W3Mo2Si10 (space group C2/m) (-1% uniaxial strain along [001]) was studied in vdW-DF-C09, where its N(E) within ~0.4 eV of EF equals 0.117 states/eV per atom.
Within PBE, NbSiC2 (space group P3m1) is found to have a N(E) within ~0.4 eV of EF of 0.223 states/eV per atom.
ordered W0.5Mo0.5Te2 (space group P2_1/m) (-3.6% strain along [010], no Poisson relaxation) was studied in r²SCAN+D3(BJ), where its N(E) within ~0.4 eV of EF equals 0.270 states/eV per atom, its E(ε) − E(0) equals 13.26 meV per atom and its σ (uniaxial, tension positive) equals -4.438 GPa.
W2Mo5CrN8 (space group Pm) (-3% uniaxial strain along [010]) was studied in PBE, where its N(E) within ~0.4 eV of EF equals 0.428 states/eV per atom.
Cu2ZnPbS4 (space group Pmn21) was studied in r²SCAN+D3(BJ), where its N(E) within ~0.4 eV of EF equals 0.375 states/eV per atom.
Mo3 Re1 S8 (space group Imm2) (uniaxial [100] strain of +0.75%) was studied in rev-vdW-DF2, where its N(E) within ~0.4 eV of EF equals 0.254 states/eV per atom, its E(ε) − E(0) equals 0.588 meV per atom and its σ (uniaxial, tension positive) equals 1.120 GPa.
C1 N2 Ti2 V1 (space group C2/m) (-1.5% biaxial strain parallel to (100)) was studied in LAK, where its N(E) within ~0.4 eV of EF equals 0.395 states/eV per atom.
Mn1 Nb1 S4 (space group Amm2) was studied in rev-vdW-DF2, where its N(E) within ~0.4 eV of EF equals 0.502 states/eV per atom and its largest on-site spin moment equals 2.340 μB.
Within r²SCAN, Cu5 Nb1 (space group P6_322) (remark: doubtful: the average over energy may be far from the value at the Fermi level itself, and can even change the other way) is found to have a N(E) within ~0.4 eV of EF of 0.570 states/eV per atom.
B13 Si2 (space group R-3m) was studied in PBE, where its N(E) within ~0.4 eV of EF equals 0.134 states/eV per atom, its Hill-averaged shear modulus GH equals 113.7 GPa, its Young's modulus (Voigt–Reuss–Hill average) equals 273.1 GPa, its second-order elastic constant C11 equals 380.6 GPa, its second-order elastic constant C12 equals 120.5 GPa and its second-order elastic constant C13 equals 27.64 GPa.
Within GFN1-xTB (tight binding), PbSi5C4Ge2 (space group P3m1) is found to have a N(E) within ~0.4 eV of EF of 0.354 states/eV per atom.
Co1 Cu2 S4 Si1 (space group I-42m) (pressure: 2.5 GPa) was studied in TPSS, where its N(E) within ~0.4 eV of EF equals 0.265 states/eV per atom and its largest on-site spin moment equals 2.034 μB.
Within r²SCAN+rVV10, GeBiGa3Te7 (space group P3m1) (remark: doubtful: the average over energy may be far from the value at the Fermi level itself, and can even change the other way) is found to have a N(E) within ~0.4 eV of EF of 0.290 states/eV per atom.
Within PBEsol, C6 Nb3 Ta1 V2 (space group C2/m) (+1.6% strain along [010], no Poisson relaxation) is found to have a N(E) within ~0.4 eV of EF of 0.433 states/eV per atom, an E(ε) − E(0) of 4.846 meV per atom and a σ (uniaxial, tension positive) of 9.211 GPa.
Cr1 Sb2 (space group Pnn2) was studied in PBEsol, where its N(E) within ~0.4 eV of EF equals 0.365 states/eV per atom and its largest on-site spin moment equals 2.472 μB. As measured, Cr1 Sb2 (orthorhombic marcasite, Pnnm) has an ordered moment of 1.9 μB (for Cr, neutron diffraction).
Hf1 Mo2 N3 (space group P-3m1) was studied in PBE, where its N(E) within ~0.4 eV of EF equals 0.375 states/eV per atom and its ΔE relative to the P-6m2 configuration equals -13.38 meV per atom.
Within r²SCAN, C2 N3 Nb6 Si1 (space group Amm2) (+1.6% strain along [001], no Poisson relaxation) is found to have a N(E) within ~0.4 eV of EF of 0.489 states/eV per atom, an E(ε) − E(0) of 2.924 meV per atom and a σ (uniaxial, tension positive) of 4.865 GPa.
Within PBEsol, Al1 Fe2 Mo1 (space group I4/mmm) (+1.5% biaxial strain parallel to (001)) is found to have a N(E) within ~0.4 eV of EF of 0.678 states/eV per atom, a largest on-site spin moment of 1.081 μB, an E(ε) − E(0) of 6.052 meV per atom and a mean in-plane stress (negative in compression) of 5.544 GPa.
Within r²SCAN, Cu6 S5 Se1 (space group Cm) is found to have a N(E) within ~0.4 eV of EF of 0.336 states/eV per atom.
Al6 Co2 Ni1 Ru3 (space group Cmmm) (cell parameters taken from Ru3NiPt2Al6) was studied in r²SCAN, where its N(E) within ~0.4 eV of EF equals 0.563 states/eV per atom.
Ga2 I1 P1 (space group P3m1) was studied in PBE (remark: doubtful), where its N(E) within ~0.4 eV of EF equals 0.031 states/eV per atom.
Within PBEsol, Ti3C2Si MAX phase (+1.6% biaxial (0001) strain at constant perpendicular cell length) is found to have a N(E) within ~0.4 eV of EF of 0.310 states/eV per atom, an E(ε) − E(0) of 8.588 meV per atom and a mean in-plane stress (negative in compression) of 7.217 GPa.
Within AM05, C3 Ge1 Si8 (space group Cm) is found to have a N(E) within ~0.4 eV of EF of 0.120 states/eV per atom.
Within rev-vdW-DF2, C7 Ta5 W2 (space group R-3m) (pressure: 10 GPa) is found to have a N(E) within ~0.4 eV of EF of 0.353 states/eV per atom.
Nb2W2S7Se (space group P3m1) (+3% uniaxial strain along [1-100], other dimensions held) was studied in LDA (remark: doubtful), where its N(E) within ~0.4 eV of EF equals 0.359 states/eV per atom.
MnFe2Co4Ni5 (space group Pmmm) (+2.4% uniaxial strain along [001]) was studied in LDA, where its N(E) within ~0.4 eV of EF equals 1.215 states/eV per atom, its spin polarization near the Fermi level equals -10.00 % and its largest on-site spin moment equals 2.595 μB.
Within SCAN, O8 Ta1 Ti2 V1 (space group Pmmm) (cell parameters taken from TaTi2NbO8) is found to have a N(E) within ~0.4 eV of EF of 0.281 states/eV per atom, a spin polarization near the Fermi level of 67.91 % and a largest on-site spin moment of 1.636 μB.
Co3NiSi8 (space group C2/m) (+1.6% biaxial strain in the (100) plane) was studied in optB88-vdW, where its N(E) within ~0.4 eV of EF equals 0.298 states/eV per atom.
Within LDA, Sr3HfMn2O9 (space group P4mm) (-1.5% biaxial strain in the (001) plane) is found to have a N(E) within ~0.4 eV of EF of 0.343 states/eV per atom and a largest on-site spin moment of 2.587 μB.
C2 Ru1 (space group Immm) (cell parameters taken from RuB2) was studied in PBE, where its N(E) within ~0.4 eV of EF equals 0.330 states/eV per atom, its Drude plasma energy ħω_p averaged over directions equals 4.958 eV and its ρ0λ averaged over transport directions equals 12.50 10⁻¹⁶ Ω m².
Ir1 Ni3 Si8 (space group Cmmm) was studied in PBE, where its N(E) within ~0.4 eV of EF equals 0.258 states/eV per atom.
C5 Ge1 Si4 Sn2 (space group P3m1) was studied in LDA, where its N(E) within ~0.4 eV of EF equals 0.167 states/eV per atom.